Calculated properties

Q: What does GGA-PBEsol give for ordered AlP$_{0.75}$As$_{0.25}$ (No. 121) (+1% (001) biaxial strain, out-of-plane dimension fixed)?
A: The mean NN distance is 2.395 Å, the shortest P–neighbor distance in the first coordination shell is 2.383 Å and the longest P bond length in the first coordination shell is 2.394 Å.

Q: What does GW (G0W0 from PBE) give for ordered Sn$_{0.5}$Si$_{0.5}$O$_2$ (No. 65)?
A: The calculated energy gap is 4.14 eV.

Task: estimate the GGA-PBEsol result for Cu12 Sb1 Sn3 (No. 25).
Answer: calculated energy gap 0.00 eV

Task: estimate the PBE+U result for TlCrVO4 (Pmmn).
Answer: maximum site-projected spin moment 2.940 Bohr magnetons

Q: What does PET-OMat-S (machine-learned potential) give for γ-cobalt orthosilicate (pressure: 8 GPa)?
A: The atomic volume is 9.5 A^3/atom.
In experiments on Co2SiO4 (Pnma) at ambient pressure, the volume is 10.56 Å³/atom (diffraction).

Q: What does GGA-PBE give for LiTlF4 (R-3m)?
A: The directionally averaged hole effective mass (harmonic mean) is 4.481 m_0, the G$_{VRH}$ is 15.90 GPa, the VRH-averaged elastic modulus E is 43.70 GPa, the second-order elastic constant C$_{11}$ is 93.93 GPa and the second-order elastic constant C$_{12}$ is 51.33 GPa.

Q: What does GGA-PBEsol give for ordered CuIn$_{0.75}$Al$_{0.25}$O$_2$ (No. 12)?
A: The atomic volume is 12.7 A^3/atom.

Q: What does SCAN give for La2 Ni1 O6 Sn1 (No. 123) (remark: doubtful)?
A: The maximum site-projected spin moment is 1.676 Bohr magnetons.

Task: estimate the r²SCAN result for Ba3SrZr2O8 (Amm2) (-1.5% uniaxial strain along [001]).
Answer: strain energy 2.229 meV per atom and tension-positive uniaxial stress -2.751 GPa

Task: estimate the r²SCAN result for ordered K$_{0.5}$Na$_{0.5}$NbO$_3$ (No. 160) ([0001], [1$\bar{1}$00] shear strain component = +3.6%).
Answer: CBM effective mass 0.64 m_0

Q: What does r²SCAN give for Cs1 Fe1 S2 (No. 71) (under uniaxial strain of +1% in the [010] direction) (remark: doubtful)?
A: The CBM effective mass is 4.66 m_0.

Task: estimate the PET-OMAD-S (machine-learned potential) result for AlB2-type tungsten diboride (No. 191).
Answer: wavenumber of the lowest-lying optical phonon at the Brillouin zone centre (negative if imaginary) 246.0 1/cm

Q: What does GGA-PBEsol give for Al3 La3 N2 O6 (No. 8) (under uniaxial strain of -2.4% in the [001] direction)?
A: The directionally averaged hole effective mass (harmonic mean) is 3.226 m_0, the strain energy is 4.503 meV per atom and the tension-positive uniaxial stress is -3.876 GPa.

Q: What does GGA-PBEsol give for magnesium oxide (+2.4% (001) biaxial strain, out-of-plane dimension fixed)?
A: The wavenumber of the lowest-lying optical phonon at the Brillouin zone centre (negative if imaginary) is 321.9 1/cm, the direction-averaged optical dielectric constant is 3.229, the directionally averaged long-wavelength refractive index is 1.797 and the signed birefringence (n$_ε$ − n$_ω$) is -0.017.
When unstrained MgO (fcc, Fm-3m) is measured, the refractive index is 1.736 (at 589 nm). When unstrained MgO (rocksalt, Fm-3m) is measured, the electronic permittivity is 2.95 (single crystal, 295 K, infrared reflectance).

Q: What does HSE give for titanium orthosilicate (No. 164)?
A: The calculated smallest direct gap is 4.798 eV.

Task: estimate the MACE-MPA-0 (machine-learned potential) result for Nb2 O6 Pb1 Sn1 (No. 123).
Answer: E$_f$ -2.02 eV/atom

Task: estimate the GW (G0W0 from LDA) result for lead metastannate (No. 99).
Answer: calculated smallest direct gap 3.779 eV
In the lab, PbSnO3 (Fd-3m) shows a band gap of 2.8 eV (powder, UV-vis diffuse reflectance).

Q: What does PBE+U give for Co2 O9 P2 V1 (No. 108)?
A: The maximum site-projected spin moment is 2.750 Bohr magnetons.

Task: estimate the vdW-DF-cx result for H4 In1 Th2 (No. 140) (remark: doubtful: it includes the strain energy of another functional's geometry).
Answer: E$_f$ -0.52 eV/atom

Task: estimate the r²SCAN result for Pt7 Si8 Zr1 (No. 6).
Answer: atomic volume 15.6 A^3/atom

Q: What does r2SCAN+D3(BJ) give for Ba2AgAuSb2 (P-6m2) (remark: doubtful)?
A: The DOS near E$_F$ (about ±0.2 eV) is 0.029 states/eV per atom.

Q: What does HSE give for Ga2TeSe (P-3m1) (-3.6% uniaxial strain along [0001])?
A: The calculated energy gap is 0.82 eV.
Measurements on GaTe0.5Se0.5 (alloy, monoclinic, C2/m) find a band gap of 1.8 eV (nanostructure, photoluminescence).

Q: What does GGA-PBEsol give for Mg3CdZn2O6 (Cm)?
A: The a-axis lattice constant is 17.28 Å, the lattice constant b is 3.308 Å, the lattice parameter c is 5.250 Å, the density is 4.561 g/cm^3, the mean NN distance is 1.985 Å and the cell angle beta (conventional cell) is 90.25 °.

Q: What does GGA-PBEsol give for Ag1 Cu5 Sb2 (No. 38) (remark: doubtful: it relaxed to a cell whose proportions differ from the given one's by over 8%)?
A: The atomic volume is 15.1 A^3/atom.